{"formula": "Ca4VO5", "sg": "No. 166", "xc": "r2SCAN+U", "max. atomic moment [μ_B]": 2.24, "magnetisation μ_0M [T]": 0.00, "energy by which FM order is favored over the best competing order [meV per magnetic atom]": -83}
{"formula": "BaMnS2", "sg": "Pnma", "xc": "r²SCAN", "net spin moment [μ_B/atom]": 0.0}
{"formula": "Ba5Bi2O9(O2)", "sg": "Amm2", "xc": "GW (G0W0 from HSE06)", "theoretical band-gap energy [eV]": 3.9}
{"formula": "Rb2Sr2Ir2O9", "sg": "No. 164", "xc": "r²SCAN", "max. atomic moment [μ_B]": 0.95, "magnetisation μ_0M [T]": 0.00, "energy by which FM order is favored over the best competing order [meV per magnetic atom]": -144}
{"formula": "Mn3Cl8", "sg": "No. 12", "xc": "r2SCAN+rVV10", "crystallographic density D_x [g cm⁻³]": 2.95, "energy above the lowest-energy combination of other phases [meV atom⁻¹]": 21, "cohesive energy per atom [eV atom⁻¹]": 3.36}
{"formula": "zinc-blende HgO", "case": "spin polarization neglected", "experiment": "HgO (Imm2): volume = 16.13 Å³/atom (diffraction)", "xc": "GGA-PBE", "mean atomic volume [Å³/atom]": 19}
{"formula": "Ag2Y2SnTe5", "sg": "No. 160", "case": "spin polarization neglected", "xc": "r²SCAN", "theoretical lowest direct bandgap [eV]": 1.33}
{"formula": "KTaSe3", "sg": "No. 36", "xc": "r²SCAN", "net spin moment [μ_B/atom]": 0.0}